DFT results

Within PET-OMat-S (machine-learned potential), Zn2MnSi in Fm-3m (at 12 GPa) is found to have a volume per atom of 12.3 Å³/atom.
ScSbTe<sub>3</sub> in C2, No. 5 was studied in LDA, where its volume per atom equals 28.4 Å³/atom.
Within PBE+D3(BJ), TiSn<sub>3</sub>S<sub>2</sub>Se<sub>6</sub> in P3m1, No. 156 is found to have a calculated density of 5.486 g/cm³, a mean nearest-neighbor separation of 2.639 Å, a cell length a of 3.728 Å, a c-axis lattice parameter of 23.69 Å and an average distance from the Ti site to its 6 nearest neighbors of 2.547 Å.
Within GGA-PBE, antiperovskite Ni<sub>3</sub>InN is found to have a volume per atom of 11.7 Å³/atom.
Within r²SCAN, MgH<sub>2</sub> in Pnma, No. 62 is found to have a relative total energy (Pbcn phase taken as zero) of 92.48 meV atom⁻¹.
ScBi<sub>2</sub>AlO<sub>6</sub> in R3, No. 146 was studied in SevenNet-l3i5 (machine-learned potential), where its G<sub>VRH</sub> equals 50.19 GPa, its Hill Young's modulus E<sub>H</sub> equals 134.4 GPa, its C<sub>11</sub> equals 239.2 GPa, its C<sub>12</sub> equals 133.1 GPa, its C<sub>13</sub> equals 99.25 GPa and its C<sub>33</sub> equals 158.1 GPa.
Within GGA-PBEsol, ordered Sn<sub>0.25</sub>Si<sub>0.75</sub>C in P-43m, No. 215 (+0.5% uniaxial strain along [111]) is found to have a calculated smallest valence-to-conduction band gap at the same k-point of 1.738 eV.
Within Tersoff (force field), lonsdaleite Ge (+1.2% shear strain between [11-20] and [0001]) is found to have a lowest zone-center optical phonon frequency (negative if imaginary) of 110.7 1/cm.
YScN<sub>2</sub> in Cm, No. 8 was studied in LAK (remark: doubtful: it includes the strain energy of another functional's geometry), where its heat of formation equals -1.93 eV/atom.
Within GGA-PBE, LiCo<sub>6</sub>P<sub>4</sub> in P-6m2, No. 187 (-3% biaxial strain in the (11-20) plane) is found to have a cell length a of 6.430 Å, a c-axis lattice parameter of 3.230 Å, a calculated density of 6.776 g/cm³, a mean nearest-neighbor separation of 2.213 Å, a distance from cobalt to the closest atom in its first coordination shell of 2.124 Å and a d<sub>max</sub> from Co to its first coordination shell of 2.634 Å.
PbGeF<sub>8</sub> in C2/m, No. 12 was studied in PBE+D3, where its electron effective mass equals 0.79 m0.
NbWO<sub>4</sub> in Cmmm, No. 65 (-2.4% biaxial strain in the (001) plane) was studied in LDA, where its DOS within ~0.2 eV of E<sub>F</sub> equals 0.502 states/eV per atom.
Within SCAN, HfGeSiO<sub>6</sub> in P2, No. 3 is found to have a heat of formation of -2.77 eV/atom.
Within rev-vdW-DF2, AlB<sub>2</sub>P<sub>3</sub> in Cmcm, No. 63 is found to have a calculated smallest valence-to-conduction band gap at the same k-point of 0.808 eV.
Within GGA-PBE, SrFePt in Imma, No. 74 (+2.4% uniaxial strain along [100]) is found to have a DOS within ~0.2 eV of E<sub>F</sub> of 0.796 states/eV per atom, a spin polarisation in the vicinity of the Fermi level of -54.37 % and a maximum local spin moment of 2.680 Bohr magnetons.
Al<sub>2</sub>NP in P3m1, No. 156 (+1.5% biaxial strain in the (0001) plane, other dimensions held) was studied in GGA-PBEsol, where its strain-induced change in total energy equals 5.320 meV atom⁻¹ and its average in-plane stress (tensile positive) equals 3.736 GPa.
orthorhombic NiGe was studied in GGA-PBEsol, where its volume per atom equals 13.1 Å³/atom. Measurements on it find a volume of 13.40 Å³/atom (diffraction).
Within PET-MAD-S 1.6+D3(BJ) (machine-learned potential), In<sub>2</sub>GaAl<sub>2</sub>P<sub>5</sub> in R3m, No. 160 is found to have a volume per atom of 22.2 Å³/atom.
Pb2ZrTiO6 in I4/m was studied in MACE-MPA-0 (machine-learned potential), where its volume per atom equals 13.6 Å³/atom.
Within GGA-PBE, SrYGaO4 in I4mm is found to have a calculated VBM–CBM gap of 3.76 eV.
Within GLLB-SC, SnO<sub>2</sub> in P4<sub>2</sub>/nmc, No. 137 is found to have an electron effective mass of 0.22 m0. When SnO2 (P42/mnm) is measured, the electron mass is 0.3 m_e (density-of-states).
Within PBE+SOC, B2 AlCo in Pm-3m, No. 221 is found to have a DOS within ~0.2 eV of E<sub>F</sub> of 0.424 states/eV per atom.
Pb4Zr2Sb2O13 in Imm2 was studied in r²SCAN, where its cell length a equals 7.544 Å, its lattice constant b equals 7.582 Å, its c-axis lattice parameter equals 10.69 Å, its calculated density equals 7.942 g/cm³, its mean nearest-neighbor separation equals 2.076 Å and its distance from zirconium to the closest atom in its first coordination shell equals 2.054 Å.
ordered PtSi<sub>0.25</sub>Ge<sub>0.75</sub> in Pm, No. 6 (+2% biaxial strain in the (001) plane) was studied in optB88-vdW, where its volume per atom equals 17.2 Å³/atom.
Within HSE03, La<sub>2</sub>ScAlO<sub>6</sub> in P4/mmm, No. 123 (at 10 GPa) is found to have a calculated smallest valence-to-conduction band gap at the same k-point of 4.215 eV.
Within PET-OMat-S (machine-learned potential), Ni2CuSn in Amm2 (remark: without LO-TO splitting) is found to have a maximum zone-center phonon frequency (no LO-TO splitting) of 243 1/cm.
B<sub>4</sub>AlNAs<sub>4</sub> in R3m, No. 160 was studied in SevenNet-0 (machine-learned potential), where its C<sub>44</sub> equals 49.91 GPa, its Poisson's ratio (Voigt–Reuss–Hill average) equals 0.310, its longitudinal acoustic velocity (polycrystalline average) equals 6.627 km s⁻¹, its shear sound speed (polycrystalline) equals 3.480 km s⁻¹ and its elastic Debye temperature θ<sub>D</sub> equals 488.4 K.
Within MACE-MPA-0 (machine-learned potential), wurtzite AlN in P6<sub>3</sub>mc, No. 186 is found to have a volume per atom of 10.7 Å³/atom. Experimentally, AlN (P63mc) has a volume of 10.43 Å³/atom (diffraction).
ordered Ge<sub>0.2</sub>Si<sub>0.8</sub> in C2/m, No. 12 (+2% uniaxial strain along [010]) was studied in GFN1-xTB (tight binding), where its volume per atom equals 22.6 Å³/atom.
Within GGA-PBE, ordered W<sub>0.5</sub>Mo<sub>0.5</sub>S<sub>2</sub> in Cm, No. 8 is found to have a directionally averaged hole effective mass (harmonic mean) of 0.700 m0.
Within rigid-ion Morse (force field), theta-Al<sub>2</sub>O<sub>3</sub> (+1% uniaxial strain along [001]) is found to have a strain-induced change in total energy of 0.512 meV atom⁻¹ and a uniaxial stress (tension positive) of 1.888 GPa.
Within GGA-PBE, MgNiZn in Imma, No. 74 (at 3 GPa) is found to have a DOS within ~0.2 eV of E<sub>F</sub> of 0.429 states/eV per atom.